formula  symmetry  theory  remark  volume per atom [Å³ per atom]  observed
RbNaS  P4/nmm  r²SCAN+D3(BJ)-ATM  -  27.2  volume = 27.78 Å³/atom (diffraction)
SrTlGaP2  C2/m  GGA-PBEsol  doubtful: it relaxed to a cell whose proportions differ from the given one's by over 8%  24.4  -